Calculated properties

Compound	Space group	Case	experimental value	Method	Result
VO (vanadium oxide)	No. 166	initially R-3m	VO (Fm-3m): volume = 8.74 Å³/atom (diffraction)	PBEsol	mean atomic volume 8.6 Å3/atom
monoclinic Ba₂BiTaO₆	-	-3% uniaxial deformation along [010]	-	GLLB-SC	conduction-band effective mass 0.58 m0